When Rb2LiAsO4 in Cmc21 is calculated with the RPA on the volume (on r²SCAN's orbitals), the V_RPA is 16.47 Å3/atom. In the lab, it shows a volume of 16.88 Å³/atom (diffraction). We ran the RPA on the volume (on PBEsol's orbitals) on Na1 Nb1 O2 in P6₃/mmc, #194 and found that its V_RPA is 10.88 Å3/atom. In experiments on it, the volume is 11.01 Å³/atom (diffraction). We ran the RPA on the volume (on r²SCAN's orbitals) on B2 Ga1 Ta5 in I4/mcm, #140 and found that its V_RPA is 14.15 Å3/atom. When SrMn2As2 in I4/mmm is calculated with the RPA on the volume (on r²SCAN's orbitals), the V_RPA is 21.95 Å3/atom. When ordered Mg₀.₅Cd₀.₅S in P4̄m2, #115 is calculated with the RPA on the volume (on r²SCAN's orbitals), the V_RPA is 23.65 Å3/atom. When Na4 O4 Pb1 in P1̄, #2 is calculated with the RPA on the volume (on PBEsol's orbitals), the V_RPA is 15.66 Å3/atom. We ran the RPA on the volume (on r²SCAN's orbitals) on Ba3La4O9 in R3 and found that its V_RPA is 19.70 Å3/atom. When La2 Mg1 Ni1 O6 in R3̄, #148 is calculated with the RPA on the volume (on r²SCAN's orbitals), the V_RPA is 11.44 Å3/atom.